Simulation summary

compound & symmetry & case & functional & mean atomic volume [Å3/atom] & experiment \\
\hline
Li$_3$NbSeTe$_3$ & R3m & - & r²SCAN & 35 & - \\
RbKCu$_2$C$_4$ & P$\bar{4}$m2 & at 4 GPa & r²SCAN & 20 & - \\
Al8C2S7O & Cm & +1.5% biaxial strain in the (010) plane & r²SCAN & 19 & - \\
Ag$_3$In & I4/mmm & +1.6% uniaxial strain along [001] & mBEEF & 18 & unstrained Ag3In (Pm-3m): volume 17.79 Å³/atom (diffraction) \\